First-principles data

compound	space group	case	method	remark	result	lab value
ordered Hg$_{0.2}$Zn$_{0.8}$S$_{0.2}$Se$_{0.8}$	R3m	+1% biaxial strain in the (10-10) plane, other dimensions held	CAM-B3LYP	-	theoretical band gap 3.53 eV	-
Mg2Pb2SnS5	R3m	at 1 GPa	r²SCAN	-	lattice constant a 3.944 Å; lattice constant c 49.64 Å; density 5.527 g/cm³; mean distance to the nearest neighbour 2.758 Å; shortest distance from Pb to its first shell of neighbours 2.926 Å; longest distance from Pb to its first shell of neighbours 2.959 Å	-
Zr6RuAlC4	P-6m2	-	r²SCAN	-	density 6.506 g/cm³; mean distance to the nearest neighbour 2.399 Å; lattice constant a 3.313 Å; lattice constant c 19.42 Å; mean distance from the Zr site to its first shell of neighbours 2.324 Å	-
BeRu$_3$Ti$_4$	Im$\bar{3}$m	-	PET-OMAD-S (machine-learned potential)	-	transverse speed of sound in a polycrystal 3.361 km/s; elastic Debye temperature 465.2 K	-
indium(III) oxide (In$_2$O$_3$)	C2/m	-3% uniaxial strain along [100]	GGA-PBEsol	without LO-TO splitting	highest zone-center phonon frequency 663 cm-1	unstrained In2O3 (cubic bixbyite, Ia-3): highest zone-centre phonon 636.2 cm⁻¹ (single crystal, 10 K, Raman spectroscopy)
γ′-tetracobalt nitride	-	-	AM05	-	volume 9.8 Å³/atom	-
Zr$_3$NiAuCuAl$_3$	P$\bar{6}$	-	r²SCAN	-	density of states within about 0.2 eV of the Fermi level 0.413 states/eV per atom	-
CsCdTlCl6	P312	+0.75% biaxial strain in the (0001) plane	r²SCAN	-	energy relative to the unstrained cell 0.370 meV/atom; mean in-plane stress, positive in tension 0.226 GPa	-
HgIn$_4$P$_4$S	R3m	-	r²SCAN	-	formation energy -0.36 eV/atom	-
Rh2Ni3	Immm	-1% biaxial strain in the (100) plane	HSE03	-	volume 12.4 Å³/atom	-
V2Pt3	I4/mmm	-	vdW-DF3-opt2	-	formation energy -0.56 eV/atom	-
ordered In$_{0.375}$Ga$_{0.625}$P$_{0.25}$As$_{0.75}$	R3m	at 3 GPa	MACE-MPA-0 (machine-learned potential)	-	volume 24.1 Å³/atom	-
CdAlGaSe3Te	P1	+1.5% biaxial strain in the (100) plane	PET-MAD-S 1.6+D3(BJ) (machine-learned potential)	-	volume 27.6 Å³/atom	-
ordered Ag$_2$ZnSiSe$_{1.5}$S$_{2.5}$	P1	+4.5% uniaxial strain along [100]	GGA-PBEsol	-	energy relative to the unstrained cell 11.64 meV/atom; uniaxial stress, positive in tension 3.923 GPa	-
NiZnAl	Imma	-	GGA-PBEsol	-	volume 14.6 Å³/atom	-
Ta8Ge3C	P422	-	r²SCAN	-	volume 15.8 Å³/atom	-
VPd$_2$Cu	P4/mmm	-	BLYP	-	density of states within about 0.2 eV of the Fermi level 0.939 states/eV per atom; mean Fermi velocity 3.332 10⁵ m/s	-
CsC2O2	C2/m	+2.4% uniaxial strain along [010]	r²SCAN	-	lattice constant a 11.13 Å; lattice constant b 7.187 Å; lattice constant c 4.724 Å; density 3.324 g/cm³; mean distance to the nearest neighbour 1.613 Å; shortest distance from Cs to its first shell of neighbours 3.059 Å	CsC2O2 (C2/m): a = 11.177, b = 7.045, c = 4.742 Å (295 K, X-ray powder diffraction, on the paper's own axes)
NaLi5TePo2	Imm2	-	optB86b-vdW	-	mean electron effective mass 0.19 m_e	-
LiScAuAl	F-43m	-	r²SCAN	-	hole mass (harmonic mean over directions) 0.393 m_e	-
AgPt	P4/nmm	-	r²SCAN	-	density 15.56 g/cm³; mean distance to the nearest neighbour 2.795 Å; lattice constant a 2.797 Å; lattice constant c 8.266 Å; mean distance from the Ag site to its 12 nearest neighbours 2.860 Å	-
YCu$_2$Ga$_2$	I4/mmm	-	HSE	-	theoretical band gap 0.00 eV	-
BaYPd$_2$P$_2$	P$\bar{3}$m1	-	PET-OMat-S (machine-learned potential)	without LO-TO splitting	highest zone-center phonon frequency 287 cm-1	-
ordered CsPbICl$_{1.5}$Br$_{0.5}$	Amm2	+1.8% shear strain between [100] and [001]	LDA	-	energy relative to the unstrained cell 0.108 meV/atom; shear stress 0.061 GPa	-